Computed values

crystal & symmetry & case & method & volume [Å³ per atom] & experiment \\
\hline
Au$_2$ZnSnS$_4$ & I$\bar{4}$ & - & DFT (r2SCAN) & 22.5 & - \\
ordered Hg$_{0.25}$Cd$_{0.75}$S$_{0.5}$Se$_{0.5}$ & P3m1 & - & MACE-MPA-0 (machine-learned potential) & 28.4 & - \\
ordered KCd$_{0.5}$Hg$_{0.5}$Cl$_3$ & P4/mmm & - & DFT (PBE) & 28.9 & - \\
ordered Ge$_{0.5}$Si$_{2.5}$N$_4$ & I$\bar{4}$ & +4.5% biaxial strain in the (100) plane & PET-OMat-S (machine-learned potential) & 10.5 & - \\
TaNbO$_5$ & P2$_1$/m & at 8 GPa & DFT (PBEsol) & 13.3 & - \\
CeB6 & Pm-3m & - & SevenNet-l3i5 (machine-learned potential) & 10.0 & volume 10.16 Å³/atom (338 K, diffraction) \\
ordered SnGe$_{1.5}$Si$_{0.5}$N$_4$ & Pm & - & PET-MAD-S 1.6 (machine-learned potential) & 13.3 & - \\
hcp elemental lithium & P6$_3$/mmc & +2% uniaxial strain along [11-20] & MEAM (force field) & 21.4 & unstrained Li (P63/mmc): volume 21.34 Å³/atom (78 K, diffraction) \\
BeCrN2 & P63/mmc & - & DFT (PBEsol) & 7.0 & - \\
TaW$_2$MoSe$_8$ & P3m1 & -1.2% biaxial strain in the (0001) plane & GFN1-xTB (tight binding) & 18.6 & - \\
γ-CuTi-type TiAg & - & - & DFT-LDA & 16.0 & TiAg (P4/mmm): volume 17.17 Å³/atom (diffraction) \\
C & Fd-3m & -2% uniaxial strain along [001] & MACE-MPA-0 (machine-learned potential) & 5.7 & unstrained C (Fd-3m): volume 5.67 Å³/atom (293 K, diffraction) \\
ordered Ba$_{0.5}$Sr$_{0.5}$TiO$_3$ & P4/mmm & -1.2% biaxial strain in the (100) plane & DFT (PBE) & 12.5 & - \\
MnP-type nickel monosilicide & - & -1% biaxial strain in the (001) plane & DFT (PBE) & 12.1 & unstrained NiSi (Pnma): volume 12.15 Å³/atom (diffraction) \\
TiSn$_2$S$_3$Se$_3$ & P3m1 & - & vdW-DF & 26.1 & - \\
Si$_2$O$_3$H$_2$ & R$\bar{3}$ & +1.2% uniaxial strain along [0001] & r2SCAN+D3(BJ) & 12.0 & unstrained Si2O3H2 (R-3): volume 12.79 Å³/atom (100 K, diffraction) \\